Calculated properties

Sc2SeTe (space group R-3m); r2SCAN meta-GGA; phonon contribution to the basal-plane electrical resistivity at 300 K: 55.48 μΩ-cm; e-ph resistivity at 300 K (I ∥ c): 187.4 μΩ-cm; λ_ep: 0.488; mean free path of electrons at 300 K: 3.481 nm
InPt₂Sc (space group P6₃/mmc); r2SCAN meta-GGA; phonon contribution to the basal-plane electrical resistivity at 300 K: 21.41 μΩ-cm; e-ph resistivity at 300 K (I ∥ c): 31.30 μΩ-cm; λ_ep: 0.431; mean free path of electrons at 300 K: 6.343 nm
Ag₃Lu₂Ba (space group P4/mmm); r2SCAN meta-GGA; phonon contribution to the basal-plane electrical resistivity at 300 K: 18.03 μΩ-cm; e-ph resistivity at 300 K (I ∥ c): 61.41 μΩ-cm; λ_ep: 0.373; mean free path of electrons at 300 K: 6.631 nm
Al₃RhCa₂ (space group R-3m); r2SCAN meta-GGA; phonon contribution to the basal-plane electrical resistivity at 300 K: 22.54 μΩ-cm; e-ph resistivity at 300 K (I ∥ c): 18.14 μΩ-cm; λ_ep: 0.357; mean free path of electrons at 300 K: 8.431 nm
CuTi₂Zr (space group P4/mmm); r2SCAN meta-GGA; phonon contribution to the basal-plane electrical resistivity at 300 K: 57.14 μΩ-cm; e-ph resistivity at 300 K (I ∥ c): 136.7 μΩ-cm; λ_ep: 0.474; mean free path of electrons at 300 K: 2.726 nm
Ti3MoGe2 (space group P-3m1); r2SCAN meta-GGA; phonon contribution to the basal-plane electrical resistivity at 300 K: 88.64 μΩ-cm; e-ph resistivity at 300 K (I ∥ c): 42.34 μΩ-cm; λ_ep: 0.689; mean free path of electrons at 300 K: 2.433 nm
HfCuSn (space group P-6m2); DFT (PBEsol) (remark: doubtful); phonon contribution to the basal-plane electrical resistivity at 300 K: 73.28 μΩ-cm; e-ph resistivity at 300 K (I ∥ c): 61.90 μΩ-cm; λ_ep: 0.271; mean free path of electrons at 300 K: 5.672 nm
Al₃Pd₂Y (space group P6/mmm), in the unit cell of YCu₂Al₃; DFT (PBEsol); phonon contribution to the basal-plane electrical resistivity at 300 K: 18.31 μΩ-cm; e-ph resistivity at 300 K (I ∥ c): 11.00 μΩ-cm; λ_ep: 0.429; mean free path of electrons at 300 K: 9.218 nm
V₆CN₂ (space group P-31m); r2SCAN meta-GGA; phonon contribution to the basal-plane electrical resistivity at 300 K: 34.98 μΩ-cm; e-ph resistivity at 300 K (I ∥ c): 25.36 μΩ-cm; λ_ep: 0.404; mean free path of electrons at 300 K: 4.420 nm
Ag₂Y₃Sc (space group P4/mmm), in the unit cell of LaY₃Ag₂; DFT (PBEsol); phonon contribution to the basal-plane electrical resistivity at 300 K: 34.64 μΩ-cm; e-ph resistivity at 300 K (I ∥ c): 165.6 μΩ-cm; λ_ep: 0.386; mean free path of electrons at 300 K: 3.464 nm
Zr₂CO (space group R-3m), -0.5% uniaxial strain parallel to [0001]; DFT (PBEsol); phonon contribution to the basal-plane electrical resistivity at 300 K: 11.84 μΩ-cm; e-ph resistivity at 300 K (I ∥ c): 31.49 μΩ-cm; λ_ep: 0.458; mean free path of electrons at 300 K: 7.894 nm
SrYRu2Ge2 (space group P4mm), on the lattice of SrCaRu2Ge2; DFT (PBEsol); phonon contribution to the basal-plane electrical resistivity at 300 K: 89.81 μΩ-cm; e-ph resistivity at 300 K (I ∥ c): 79.77 μΩ-cm; λ_ep: 0.430; mean free path of electrons at 300 K: 2.648 nm
CuAgPtHf (space group I-4m2), in the unit cell of HfPtPdCu; DFT (PBEsol); phonon contribution to the basal-plane electrical resistivity at 300 K: 21.09 μΩ-cm; e-ph resistivity at 300 K (I ∥ c): 49.20 μΩ-cm; λ_ep: 0.234; mean free path of electrons at 300 K: 9.780 nm
Sc₂GeSe (space group R-3m), in the unit cell of Sc₂GeS; r2SCAN meta-GGA; phonon contribution to the basal-plane electrical resistivity at 300 K: 18.25 μΩ-cm; e-ph resistivity at 300 K (I ∥ c): 20.65 μΩ-cm; λ_ep: 0.130; mean free path of electrons at 300 K: 20.45 nm
dhcp Pd (space group P6₃/mmc); DFT (PBEsol); phonon contribution to the basal-plane electrical resistivity at 300 K: 13.40 μΩ-cm; e-ph resistivity at 300 K (I ∥ c): 25.25 μΩ-cm; mean free path of electrons at 300 K: 4.414 nm [experiment: Pd (Fm-3m): resistivity 11 μΩ cm (293 K), resistivity 10.8 μΩ cm (bulk value)]
AlLa (space group I4/mmm); DFT (PBEsol); phonon contribution to the basal-plane electrical resistivity at 300 K: 99.21 μΩ-cm; e-ph resistivity at 300 K (I ∥ c): 73.16 μΩ-cm; λ_ep: 0.718; mean free path of electrons at 300 K: 2.753 nm
V2AlC MAX phase (space group P63/mmc); r2SCAN meta-GGA; phonon contribution to the basal-plane electrical resistivity at 300 K: 13.96 μΩ-cm; e-ph resistivity at 300 K (I ∥ c): 62.49 μΩ-cm; λ_ep: 0.372; mean free path of electrons at 300 K: 6.873 nm [experiment: resistivity 80 μΩ cm (polycrystal, 295 K, four-probe), resistivity 25 μΩ cm (211 MAX phase, 300 K)]
Mo₅TiGe₂ (space group P-4m2); r2SCAN meta-GGA; phonon contribution to the basal-plane electrical resistivity at 300 K: 24.43 μΩ-cm; e-ph resistivity at 300 K (I ∥ c): 35.49 μΩ-cm; λ_ep: 0.471; mean free path of electrons at 300 K: 5.132 nm
Pd₅ZrAs (space group P4/mmm); r2SCAN meta-GGA; phonon contribution to the basal-plane electrical resistivity at 300 K: 32.03 μΩ-cm; e-ph resistivity at 300 K (I ∥ c): 28.63 μΩ-cm; λ_ep: 0.224; mean free path of electrons at 300 K: 10.04 nm
W₂PtCoP₄ (space group P-3m1), in the unit cell of CoNiW₂P₄; DFT (PBEsol); phonon contribution to the basal-plane electrical resistivity at 300 K: 26.63 μΩ-cm; e-ph resistivity at 300 K (I ∥ c): 58.95 μΩ-cm; λ_ep: 0.463; mean free path of electrons at 300 K: 6.142 nm
ZnAu₂Pt (space group P4mm), in the unit cell of NiAu₂Zn; DFT (PBEsol); phonon contribution to the basal-plane electrical resistivity at 300 K: 4.109 μΩ-cm; e-ph resistivity at 300 K (I ∥ c): 3.660 μΩ-cm; λ_ep: 0.175; mean free path of electrons at 300 K: 28.83 nm
AlZr4InC2 (space group P-6m2), on the lattice of MgZr4InC2; r2SCAN meta-GGA; phonon contribution to the basal-plane electrical resistivity at 300 K: 15.19 μΩ-cm; e-ph resistivity at 300 K (I ∥ c): 96.11 μΩ-cm; λ_ep: 0.241; mean free path of electrons at 300 K: 11.13 nm
Zn₂AgY₃ (space group P4/mmm); r2SCAN meta-GGA; phonon contribution to the basal-plane electrical resistivity at 300 K: 42.91 μΩ-cm; e-ph resistivity at 300 K (I ∥ c): 58.04 μΩ-cm; λ_ep: 0.488; mean free path of electrons at 300 K: 3.447 nm
AlIn₂P₃ (space group P-3m1), (0001)-plane biaxial strain: -3%; DFT (PBEsol); phonon contribution to the basal-plane electrical resistivity at 300 K: 35.44 μΩ-cm; e-ph resistivity at 300 K (I ∥ c): 42.37 μΩ-cm; λ_ep: 0.946; mean free path of electrons at 300 K: 3.420 nm